cubic Mg-Hf-Pt-Zn compound MgHfPtZn (space group F-43m), pressure: 15 GPa by optPBE-vdW -> mean atomic volume 16 Å^3/atom
hexagonal Cu-Zr-Sn compound CuZrSn (space group P63mc) by DFT-LDA -> electronic DOS in a window of about ±0.2 eV centered on the Fermi energy 0.425 states/eV per atom
rhombohedral Zn4HgSTe4 (space group R3m) by MACE-MPA-0 (machine-learned potential) (remark: without LO-TO splitting) -> top zone-centre optical mode 277 cm⁻¹
orthorhombic CSi7 (space group Pmm2) by DFT (PBEsol) (remark: without LO-TO splitting) -> top zone-centre optical mode 698 cm⁻¹
tetragonal niobium rhodium silicide (Nb2RhSi2) (space group P4/mbm) by DFT (PBEsol) -> electronic DOS in a window of about ±0.2 eV centered on the Fermi energy 0.634 states/eV per atom, Voigt–Reuss–Hill shear modulus 103.3 GPa, VRH Young's modulus 267.8 GPa, elastic tensor component C11 356.9 GPa, elastic tensor component C12 141.7 GPa, elastic tensor component C13 182.3 GPa
hexagonal scandium hafnium boride (ScHf2B6) (space group P6/mmm) by PET-OMat-S (machine-learned potential) -> B_0 221 GPa
tetragonal diiron boride (space group I4/mcm) by HSE06 hybrid DFT -> electronic DOS in a window of about ±0.2 eV centered on the Fermi energy 0.304 states/eV per atom, spin polarization P close to the Fermi level -29.60 %, maximum site-projected spin moment 2.973 μ_B [measured: ordered moment 1.9 μB (tetragonal CuAl2-type, for Fe)]
rhombohedral In5N2P2As (space group R3m), (0001)-plane biaxial strain: +0.8% by DFT (PBEsol) (remark: without LO-TO splitting) -> top zone-centre optical mode 507 cm⁻¹
rhombohedral Nb-Mo compound NbMo4 (space group R-3m), in the VMo4 lattice by HSE06 hybrid DFT (remark: without LO-TO splitting) -> top zone-centre optical mode 283 cm⁻¹
CsSrBiBr6 (space group P312), -1.6% biaxial strain in the (11-20) plane by r2SCAN meta-GGA -> a-axis length 7.665 Å, c-axis length 7.757 Å, theoretical density 3.762 g/cm^3, nearest-neighbor distance averaged over all atoms 2.980 Å, shortest Sr–neighbor distance in the first coordination shell 3.045 Å, largest Sr–ligand distance in the first coordination shell 3.052 Å
rhombohedral lithium gold hydride (LiAuH2) (space group R-3m), uniaxially strained by -2% along [11-20] by mBJ -> calculated E_g (direct) 1.332 eV
Ca2AuZn3 (space group R-3m) by PET-MAD-S 1.6 (machine-learned potential) -> B_0 59 GPa
orthorhombic Zr-Ti-Nb-Pd compound ZrTiNbPd (space group Cmm2) by PBEsol+DMFT -> largest persistent d-electron local moment in the paramagnet 0.166 μ_B, maximum equal-time d-shell moment 1.776 μ_B, quasiparticle mass enhancement 1/Z 1.130
hexagonal zirconium nickel silicide (ZrNiSi) (space group P63mc) by DFT-LDA -> mean atomic volume 15 Å^3/atom
hexagonal vanadium cobalt germanide (VCoGe) (space group P63/mmc), (0001)-plane biaxial strain: -1.6% by vdW-DF3-opt1 -> elastic strain energy 8.750 meV atom⁻¹, half-trace of the in-plane stress tensor (compression negative) -7.142 GPa
hexagonal Mg-Ru-Ni-In compound Mg3RuNi2In3 (space group P-62m) by MACE-MPA-0 (machine-learned potential) (remark: without LO-TO splitting) -> top zone-centre optical mode 268 cm⁻¹